Calculated properties

Compound  Space group  System  Functional  Remark  Result  experimental value
RhCuAl2  P4/mmm, #123  -  MACE-MPA-0 (machine-learned potential)  -  bulk modulus 151 GPa  -
ordered TaGe0.5Si1.5  P4mm, #99  -  PET-MAD-S 1.6 (machine-learned potential)  without LO-TO splitting  highest zone-center phonon frequency 325 cm⁻¹  -
YGa2  P6/mmm, #191  (0001)-plane biaxial strain: +1.2%  DFT (r2SCAN)  -  density of states within about 0.2 eV of the Fermi level 0.405 states/eV per atom; mean Fermi velocity 6.530 10⁵ m/s; Drude plasma energy (mean over directions) 4.883 eV; Drude plasma energy (in the basal plane) 5.183 eV; Drude plasma energy (along c) 4.221 eV; resistivity times mean free path, ρλ (mean over directions) 15.10 10⁻¹⁶ Ω m²  -
zinc blende mercury telluride  -  -  DFT-PBEsol  -  calculated band gap 0.0 eV  band gap = 0 eV (a semimetal, at an unstated temperature)
AlBN2  P-4m2, #115  -  DFT-PBEsol  -  calculated band gap 2.5 eV  -
AlIn2P2As  I-4m2, #119  -  DFT-PBEsol  -  formation energy -0.3 eV per atom  -
TiNbMo2  Fm-3m, #225  -  MACE-MPA-0 (machine-learned potential)  -  formation energy -0.1 eV per atom  -
cubic diamond (carbon)  -  (001)-plane biaxial strain: -0.8%  SCC-DFTB (tight binding)  -  hole mass (harmonic mean over directions) 0.433 m_e; energy relative to the unstrained cell 2.982 meV/atom; mean in-plane stress, positive in tension -10.77 GPa  C (diamond, Fd-3m): hole mass = 1.1 m_e (single crystal, effective mass from Hall data, natural p-type, Hall measurements)
Hf3ZrN4  P-6m2  -  DFT-PBEsol  -  volume 12 Å³ per atom  -
strontiofluorite (strontium fluoride)  -  (110)-plane biaxial strain: +0.75%  vdW-DF-cx  -  calculated band gap 7.0 eV  -
NbRuRhAl  P4mm, #99  -  DFT-PBEsol  -  bulk modulus 229 GPa  -
fluorite-type mercuric fluoride  -  -1.6% [111] uniaxial strain  PBE+D3(BJ)  -  energy relative to the unstrained cell 0.287 meV/atom; uniaxial stress, positive in tension -0.530 GPa  -
RbAg3Br4  Pm-3m, #221  -  DFT-PBE  -  mean electron effective mass 0.22 electron masses  -
hexagonal lithium phosphide  P63/mmc, #194  (0001)-plane biaxial strain: +1%  PET-OMat-S (machine-learned potential)  -  energy relative to the unstrained cell 1.071 meV/atom; mean in-plane stress, positive in tension 1.145 GPa  -
Ti2MoAl5  P4/mmm, #123  -  DFT (r2SCAN)  -  elastic constant C44 103.0 GPa; Poisson's ratio (Hill average) 0.266  -
IrRhAl2  P4/mmm  1 + 1 superlattice  RPBE  -  resistivity times mean free path, ρλ (mean over directions) 19.54 10⁻¹⁶ Ω m²; resistivity times mean free path, ρλ (in the basal plane) 19.30 10⁻¹⁶ Ω m²; resistivity times mean free path, ρλ (along c) 20.03 10⁻¹⁶ Ω m²; Poisson's ratio (Hill average) 0.303; longitudinal speed of sound in a polycrystal 5.582 km/s; transverse speed of sound in a polycrystal 2.969 km/s  -